First-principles data

rhombohedral Ru2CoNiAl4 (R-3m), substitutional Mn impurity at the Ru site, on 1 of 8 sublattice sites / SCAN / DOS near E_F (about ±0.4 eV): 0.268 states/eV per atom
TaNbVN3 (Amm2), C substituting for N (next to 2 Ta and 4 V), 16.7% C / PBEsol (remark: doubtful) / DOS near E_F (about ±0.4 eV): 0.322 states/eV per atom
C15 YIr2, neutral vacancy on the Ir sublattice, supercell size: 24 atoms / WC / DOS near E_F (about ±0.4 eV): 0.739 states/eV per atom
B2 AlRu / PBE / DOS near E_F (about ±0.4 eV): 0.754 states/eV per atom / G_VRH: 106.2 GPa / Hill-averaged Young's modulus: 271.4 GPa / single-crystal elastic constant C11: 314.9 GPa / single-crystal elastic constant C12: 148.5 GPa / single-crystal elastic constant C44: 125.0 GPa [lab value: shear modulus = 106 GPa (polycrystal, experimental column of Table 8), Young's modulus = 267 GPa]
hexagonal tungsten mononitride (P63mc), neutral B in an interstitial position, supercell size: 36 atoms / PBE / DOS near E_F (about ±0.4 eV): 0.568 states/eV per atom
orthorhombic WMoN2 (Pmc21) / PBEsol / DOS near E_F (about ±0.4 eV): 0.408 states/eV per atom / G_VRH: 233.0 GPa / Hill-averaged Young's modulus: 580.5 GPa / Poisson's ratio ν_H in the Hill approximation: 0.245
monoclinic HfZr4C2N3 (Cm), substitutional Cl impurity at the C site (next to 3 Hf and 3 Zr), on 1 of 6 sublattice sites / PBE / DOS near E_F (about ±0.4 eV): 0.285 states/eV per atom
cubic AuMnSn (F-43m) / PBEsol / DOS near E_F (about ±0.4 eV): 0.280 states/eV per atom / spin polarization P close to the Fermi level: 36.44 % / highest spin moment of any atom: 3.908 Bohr magnetons [lab value: ordered moment = 3.8 μB (for Mn)]
orthorhombic Ta2F (Fmmm), neutral F self-interstitial, supercell size: 36 atoms / r2SCAN / DOS near E_F (about ±0.4 eV): 0.570 states/eV per atom
tetragonal lutetium nickel borocarbide (I4/mmm), substitutional Mn impurity at the Ni site, on 1 of 10 sublattice sites / PBE / DOS near E_F (about ±0.4 eV): 0.284 states/eV per atom
orthorhombic HfZrSi2 (Pmc21), substitutional W impurity at the Hf site, doped with 25% tungsten / PW91 / DOS near E_F (about ±0.4 eV): 0.381 states/eV per atom
orthorhombic BaCaGa8 (Cmmm) / PBEsol / DOS near E_F (about ±0.4 eV): 0.288 states/eV per atom